Computed values

When InN (space group F-43m) is calculated with r²SCAN+rVV10, the mean atomic volume is 15.5 Å³/atom. Measurements on InN (P63mc) find a volume of 15.39 Å³/atom (diffraction).